Calculated properties

r2SCAN meta-GGA predicts that Ba2Ag4CuGe3 (P-4m2, no. 115) (+0.5% biaxial strain in the (001) plane) has a lattice constant a of 4.646 Å, a lattice constant c of 10.55 Å, a density of 7.197 g/cm³, a mean distance to the nearest neighbour of 2.824 Å, a shortest distance from Ge to its first shell of neighbours of 2.630 Å and a longest distance from Ge to its first shell of neighbours of 2.695 Å.
r2SCAN meta-GGA predicts that La6GeTe3S2 (C2/m) (+1.2% uniaxial strain along [010]) has a lattice constant a of 7.550 Å, a lattice constant b of 13.27 Å, a lattice constant c of 7.834 Å, a density of 6.059 g/cm³, a mean distance to the nearest neighbour of 3.067 Å and a shortest distance from La to its first shell of neighbours of 2.993 Å.
HSE06+D3 gives ZrTeSe4 (C2/m, no. 12) (+3% biaxial strain in the (100) plane) a lattice constant a of 14.06 Å, a lattice constant b of 3.953 Å, a lattice constant c of 6.984 Å, a density of 5.249 g/cm³, a mean distance to the nearest neighbour of 2.732 Å and a shortest distance from Te to its first shell of neighbours of 2.783 Å.
r2SCAN meta-GGA predicts that Cr2Mn3Al (P4/mmm, no. 123) (at 10 GPa) has a lattice constant a of 2.774 Å, a lattice constant c of 8.410 Å, a density of 7.588 g/cm³, a mean distance to the nearest neighbour of 2.369 Å, a shortest distance from Cr to its first shell of neighbours of 2.325 Å and a longest distance from Cr to its first shell of neighbours of 2.422 Å.
r2SCAN meta-GGA gives SrZnBiSb (I4/mmm, no. 139) a lattice constant a of 4.501 Å, a lattice constant c of 22.97 Å, a density of 6.905 g/cm³ and a mean distance to the nearest neighbour of 3.050 Å.
HSE06 hybrid DFT gives Ca2Pd2TeSeO12 (C2, no. 5) a lattice constant a of 11.32 Å, a lattice constant b of 8.758 Å, a lattice constant c of 5.046 Å, a density of 5.126 g/cm³, a mean distance to the nearest neighbour of 1.923 Å and a β of the conventional cell of 116.4 °.
As measured, Gd2O3 (C2/m) has a = 14.06, b = 3.572, c = 8.75 Å (powder X-ray diffraction, on the paper's own axes) and a density of 8220 kg/m³ (monoclinic). GGA-PBEsol gives monoclinic gadolinium sesquioxide a lattice constant a of 14.00 Å, a lattice constant b of 3.543 Å, a lattice constant c of 8.694 Å, a density of 8.505 g/cm³, a mean distance to the nearest neighbour of 2.260 Å and a β of the conventional cell of 100.0 °.
HSE06 hybrid DFT predicts that CaZrN2 (P4/nmm, no. 129) has a lattice constant a of 3.944 Å, a lattice constant c of 8.220 Å, a density of 4.138 g/cm³ and a mean distance to the nearest neighbour of 2.123 Å.
r2SCAN meta-GGA predicts that V3GaC2 (P63/mmc, no. 194) has a lattice constant a of 2.919 Å, a lattice constant c of 17.62 Å, a density of 6.295 g/cm³ and a mean distance to the nearest neighbour of 2.128 Å.
r2SCAN meta-GGA gives ZrTiCo2 (Fm-3m, no. 225) a lattice constant a of 6.211 Å, a density of 7.123 g/cm³ and a mean distance to the nearest neighbour of 2.689 Å.
When TiS2 (C6, P-3m1) at ambient pressure is measured, the density is 3.27 g/cm³. r2SCAN+D3(BJ) predicts that titanium disulphide (R-3m, no. 166) (at 1 GPa) has a lattice constant a of 3.389 Å, a lattice constant c of 18.31 Å, a density of 3.064 g/cm³, a mean distance to the nearest neighbour of 2.409 Å, a shortest distance from Ti to its first shell of neighbours of 2.409 Å and a longest distance from Ti to its first shell of neighbours of 2.409 Å.
HSE06 hybrid DFT gives MgCd3S2Se2 (R3m) a lattice constant a of 3.899 Å, a lattice constant c of 38.25 Å, a density of 5.774 g/cm³, a mean distance to the nearest neighbour of 2.735 Å, a shortest distance from Mg to its first shell of neighbours of 2.656 Å and a longest distance from Mg to its first shell of neighbours of 2.741 Å.